First-principles data

| Crystal | Space group | System | experimental value | Theory | Remark | Result |
|---|---|---|---|---|---|---|
| HfSnS2Se2 | P3m1 | - | - | HSE06@PBE | - | calculated smallest direct gap 1.669 eV |
| ordered Mg0.5Zn0.5Cu3 | P4/mmm, no. 123 | -0.8% biaxial strain parallel to (110) | - | PBEsol+D3 | - | density of states within about 0.2 eV of the Fermi level 0.293 states/eV per atom |
| Pb2CuO2Br | R-3m, no. 166 | - | - | PBEsol+U | - | calculated band gap 1.9 eV |
| scandium sesquioxide | P-3m1, no. 164 | - | Sc2O3 (cubic, Ia-3): band gap = 6.0 eV | PBE | - | calculated band gap 3.5 eV |
| ordered Cd0.5Hg0.5S0.5Te0.5 | R3m, no. 160 | - | - | Stillinger-Weber (force field) | - | volume 29 Å³ per atom |
| InGaO3 | Cm, no. 8 | -1.5% biaxial strain parallel to (100) | unstrained InGaO3 (β-Ga2O3 type, C2/m): band gap = 3.3 eV (approximate) | AM05 | - | calculated smallest direct gap 1.026 eV |
| spinel cadmium aluminum oxide | - | - | - | LDA | - | calculated band gap 2.6 eV |
| FeI2 | - | sheet | - | MS2 | - | formation energy -0.3 eV per atom |
| Er2CuAl3 | R-3m | +1.6% uniaxial strain along [0001], other dimensions held | - | LDA | - | magnetic moment 0.8 μB per atom |
| antifluorite disodium selenide | - | uniaxial strain ε = -2% along [001] | unstrained Na2Se (Fm-3m): density = 2.625 g/cm³ (283 K) | PBE | - | density 2.623 g/cm³; mean distance to the nearest neighbour 2.951 Å; shortest distance from Se to its first shell of neighbours 2.951 Å; longest distance from Se to its first shell of neighbours 2.951 Å; mean transverse strain 0.500 % |
| rock-salt indium mononitride | - | applied [110]–[001] shear of +1.5% | - | GFN1-xTB (tight binding) | - | energy relative to the unstrained cell 0.502 meV/atom; shear stress 0.753 GPa |
| Si3Ge2Sn | P3m1, no. 156 | uniaxial strain ε = +1% along [0001] | - | PBEsol | - | calculated band gap 0.0 eV |
| AgCrO2 | P2/m | - | - | PBEsol | - | magnetic moment 0.0 μB per atom |
| rhodium ditelluride | Pnnm, no. 58 | uniaxial strain ε = +1% along [010] | unstrained RhTe2 (Pa-3): volume = 22.27 Å³/atom (diffraction) | PBEsol | - | volume 24 Å³ per atom |
| hcp elemental tin | - | - | - | GFN1-xTB (tight binding) | - | energy relative to the Pm-3m structure -713.1 meV/atom |
| ordered CdSe0.5Te0.5 | P-4m2, no. 115 | - | - | BLYP | - | transverse speed of sound in a polycrystal 1.628 km/s; elastic Debye temperature 166.2 K |
| rock-salt lithium bromide | Fm-3m, no. 225 | applied [001]–[110] shear of +3.6% | unstrained LiBr (Fm-3m): static permittivity = 13.2 (single crystal, 293 K, at 1 kHz) | PBEsol | - | static dielectric constant 12 |
| 3R-YCuO2 | - | - | YCuO2 (phase not stated): optical gap = 3.5 eV | WC | - | calculated band gap 2.7 eV |
| Nd2PdO4 | I4/mmm, no. 139 | - | - | HSE06 | - | largest spin moment on one atom 2.855 μB |
| ordered Cs0.5Rb2.5AuGe4 | Pmm2, no. 25 | -0.8% biaxial strain parallel to (001) | - | PBEsol | - | volume 32 Å³ per atom |
| Ta2NbN3 | Imm2, no. 44 | uniaxial strain ε = -2.25% along [010] | - | PET-MAD-S 1.6 (machine-learned potential) | - | volume 11 Å³ per atom |
| Co15Ni8B6 | Fm-3m, no. 225 | - | - | PBE | - | lattice constant a 10.41 Å |
| Ba2La2MnO6 | I4/mmm | - | - | PBE | doubtful: it includes the strain energy of another functional's geometry | formation energy -2.7 eV per atom |
| Y2ScNbO7 | Cm, no. 8 | -2.4% biaxial strain parallel to (010) | - | LDA | - | calculated smallest direct gap 4.112 eV |
| La2FeAlO6 | P4/mmm | - | - | PBE | - | density of states within about 0.2 eV of the Fermi level 0.269 states/eV per atom; spin polarisation near the Fermi level -56.45 %; largest spin moment on one atom 2.116 μB |
| Co3Pt3Ni2 | Pmm2, no. 25 | - | - | EAM (force field) | - | volume 12 Å³ per atom |
| MgScLuGe2 | Cmmm, no. 65 | - | - | r²SCAN | - | density of states within about 0.2 eV of the Fermi level 0.252 states/eV per atom |
| Zn2HfSiO6 | R3, no. 146 | - | - | SevenNet-l3i5+D3(BJ) (machine-learned potential) | without LO-TO splitting | highest zone-center phonon 772 cm⁻¹ |
| tricalcium tungstate | R-3, no. 148 | - | - | PBE0@PBE | - | calculated smallest direct gap 5.942 eV |
| rock-salt barium monoselenide | - | - | smallest direct gap = 3.66 eV (NaCl type, single crystal, 2 K, direct gap at X point) | TASK | - | calculated smallest direct gap 3.667 eV |
| ordered Ba0.5Sr0.5NbO3 | P4/mmm, no. 123 | 20 GPa | - | LDA | - | density of states within about 0.2 eV of the Fermi level 0.224 states/eV per atom |
| lanthanum(III) fluoride | Pnma, no. 62 | uniaxial strain ε = -0.5% along [100] | unstrained LaF3 (P-3c1): band gap = 9.7 eV | PBE | - | calculated band gap 6.2 eV |